Simulation summary

PET-OMat-S (machine-learned potential) predicts that CrPt4CoP (P4/mmm, #123) has a mean atomic volume of 14.7 Å³/atom.
DFT-HSE06 predicts that Na2PtC6N6 (P-31m, #162) ((0001)-plane biaxial strain: +1.5%, cell clamped out of plane) has a nearest-neighbor distance averaged over all atoms of 1.403 Å, a minimum first-shell coordination distance d_min of C of 1.156 Å and a distance from carbon to the furthest atom in its first coordination sphere of 1.156 Å.
DFT-PBEsol gives Y4AlS3 (I4/mmm, #139) a calculated band gap of 0.00 eV.
rSCAN gives AgAlSiS4 (C2, #5) (remark: doubtful: it includes the strain energy of another functional's geometry) an enthalpy of formation of -0.80 eV/atom.
DFT-HSE06 gives LiCrO2 (C2/m) a max. atomic spin moment m_s of 2.816 Bohr magnetons. Measurements on LiCrO2 (R-3m) find an ordered moment of 2.68 μB (for Cr, neutron diffraction).
SevenNet-l3i5 (machine-learned potential) predicts that SbInO3 (Pnma, #62) has an enthalpy of formation of -1.36 eV/atom.
PET-OMat-S (machine-learned potential) predicts that TiFeNiAl (F-43m, #216) has a mean atomic volume of 12.5 Å³/atom.
LAK predicts that As2Te5 (C2/m, #12) has an electronic DOS in a window of about ±0.2 eV centered on the Fermi energy of 0.068 states/eV per atom.